First-principles data

Re3B in #63, uniaxial strain ∥ [100]: -1.6% / DFT-PBE / lattice constant a: 2.858 Å / lattice constant b: 9.444 Å / lattice constant c: 7.387 Å / density: 18.97 g/cm³ / mean distance to the nearest neighbour: 2.229 Å / shortest distance from Re to its first shell of neighbours: 2.216 Å [expt.: Re3B (Cmcm): a = 2.89, b = 9.313, c = 7.258 Å (diffraction, on the paper's own axes); unstrained Re3B (orthorhombic, Cmcm): density = 19.36 g/cm³ (theoretical density)]
ordered Cd0.5Hg0.5S0.5Te0.5 in #25 / DFT-PBE / lattice constant a: 4.465 Å / lattice constant b: 4.475 Å / lattice constant c: 12.49 Å / density: 6.288 g/cm³ / mean distance to the nearest neighbour: 2.701 Å / shortest distance from S to its first shell of neighbours: 2.602 Å
Cu3Au-type Pt3Sn, P = 2.5 GPa / DFT (r2SCAN) / lattice constant a: 4.015 Å / density: 18.06 g/cm³ / mean distance to the nearest neighbour: 2.839 Å / shortest distance from Sn to its first shell of neighbours: 2.839 Å / longest distance from Sn to its first shell of neighbours: 2.839 Å / change in volume: -1.080 % [expt.: Pt3Sn (ordered Cu3Au type, Pm-3m) at ambient pressure: a = 3.993 Å]
CdGeSe2, sheet / DFT-PBEsol / lattice constant a: 4.098 Å / mean distance to the nearest neighbour: 2.579 Å / height between the outermost atoms: 4.756 Å
α-SnSe in #62, (100) in-plane biaxial strain of -2.4% / rev-vdW-DF2 / lattice constant a: 11.84 Å / lattice constant b: 4.107 Å / lattice constant c: 4.333 Å / density: 6.233 g/cm³ / mean distance to the nearest neighbour: 2.784 Å / shortest distance from Sn to its first shell of neighbours: 2.784 Å [expt.: SnSe (orthorhombic Pnma): a = 11.48 Å (Pnma setting, powder X-ray diffraction, on the paper's own axes); unstrained SnSe (orthorhombic distorted rock salt, Pnma): density = 6.18 g/cm³ (300 K)]
Ta2W in Fmmm, -0.75% uniaxial strain along [100] / DFT-PBEsol / lattice constant a: 3.197 Å / lattice constant b: 4.626 Å / lattice constant c: 13.67 Å / density: 17.93 g/cm³ / mean distance to the nearest neighbour: 2.748 Å / shortest distance from W to its first shell of neighbours: 2.748 Å
Mg2AsO5 in #58, uniaxial strain ∥ [010]: -2% / DFT-PBEsol / lattice constant a: 8.262 Å / lattice constant b: 8.221 Å / lattice constant c: 6.176 Å / density: 3.222 g/cm³ / mean distance to the nearest neighbour: 1.809 Å / shortest distance from As to its first shell of neighbours: 1.711 Å
NiAu in C2/m, -1% biaxial strain in the (100) plane / DFT-PBEsol / lattice constant a: 9.332 Å / lattice constant b: 2.738 Å / lattice constant c: 4.437 Å / density: 15.68 g/cm³ / mean distance to the nearest neighbour: 2.524 Å / shortest distance from Ni to its first shell of neighbours: 2.444 Å